r2SCAN+rVV10 gives Mg3Mn2ZnP4 [P3m1] a magnetic moment of 0.00 Bohr magnetons per atom.
HSEsol predicts that K2Hg3Te4 [C222] has a magnetic moment of 0.00 Bohr magnetons per atom.
r2SCAN gives In3CuP2Te2 [No. 115] a magnetic moment of 0.00 Bohr magnetons per atom.
PBE gives ullmannite-type IrBiS a magnetic moment of 0.00 Bohr magnetons per atom.
r2SCAN+rVV10 gives C3O2 [No. 36] a magnetic moment of 0.00 Bohr magnetons per atom.
r2SCAN0 predicts that B1 KBr has a magnetic moment of 0.00 Bohr magnetons per atom.
PBE0 predicts that RbAgF4 [P42/m] has a magnetic moment of 0.00 Bohr magnetons per atom.
r2SCAN+rVV10 predicts that PtPoO4 [No. 18] has a magnetic moment of 0.00 Bohr magnetons per atom.
HSE06 predicts that TlLu6Sc5O18 [P21/c] has a magnetic moment of 0.00 Bohr magnetons per atom.
PBE gives BiBaO2Br [No. 63] a magnetic moment of 0.00 Bohr magnetons per atom.
r2SCAN+rVV10 predicts that CdBiO2Cl [No. 107] has a magnetic moment of 0.00 Bohr magnetons per atom.
PBE gives BaSiO4H2 [No. 43] a magnetic moment of 0.00 Bohr magnetons per atom.
rev-vdW-DF2 predicts that GeH2Cl2 [No. 36] has a magnetic moment of 0.00 Bohr magnetons per atom.
r2SCAN+rVV10 gives Sn6FeZnO8 [No. 216] a magnetic moment of 0.00 Bohr magnetons per atom.
r2SCAN gives Pt3V2Sc3 [No. 193] a magnetic moment of 0.00 Bohr magnetons per atom.
r2SCAN predicts that Ir2Mg2TmLi5 [No. 166] (remark: 4f moments left out) has a magnetic moment of 0.00 Bohr magnetons per atom.
r2SCAN gives UAsTe [I4/mmm] a magnetic moment of 0.00 Bohr magnetons per atom. When UAsTe (I4/mmm) is measured, the saturation moment per atom is 0.43 μB (magnetization).
r2SCAN predicts that Pb2Mg2Ba [No. 129] has a magnetic moment of 0.00 Bohr magnetons per atom.
r2SCAN gives BaMg2Zn2 [I4/mmm] a magnetic moment of 0.00 Bohr magnetons per atom.
r2SCAN gives Ir5Mn3P [No. 129] a magnetic moment of 0.00 Bohr magnetons per atom.
r2SCAN+U predicts that FeHgRbF6 [No. 216] has a magnetic moment of 0.00 Bohr magnetons per atom.
PBE gives GaSe [Pnnm] a magnetic moment of 0.00 Bohr magnetons per atom.
r2SCAN gives Al5Fe4Nb [No. 12] a magnetic moment of 0.00 Bohr magnetons per atom.
r2SCAN+U predicts that Cr5Ca2O10 [No. 2] has a magnetic moment of 0.00 Bohr magnetons per atom.
r2SCAN gives IrRu3Eu2As4 [No. 21] a magnetic moment of 1.41 Bohr magnetons per atom.
r2SCAN gives CuAg2O4 [No. 83] a magnetic moment of 0.00 Bohr magnetons per atom.
PBE predicts that U3P2Te2 [No. 199] has a magnetic moment of 1.14 Bohr magnetons per atom.
PBE gives NbMg2N3 [No. 15] a magnetic moment of 0.00 Bohr magnetons per atom.
r2SCAN+U predicts that Mn3Co2O8 [No. 160] has a magnetic moment of 0.23 Bohr magnetons per atom.
r2SCAN predicts that T-TaYO4 [No. 88] has a magnetic moment of 0.00 Bohr magnetons per atom.
r2SCAN+rVV10 predicts that LuKS2 [No. 166] has a magnetic moment of 0.00 Bohr magnetons per atom.
r2SCAN gives Hg2MgCa6 [No. 140] a magnetic moment of 0.00 Bohr magnetons per atom.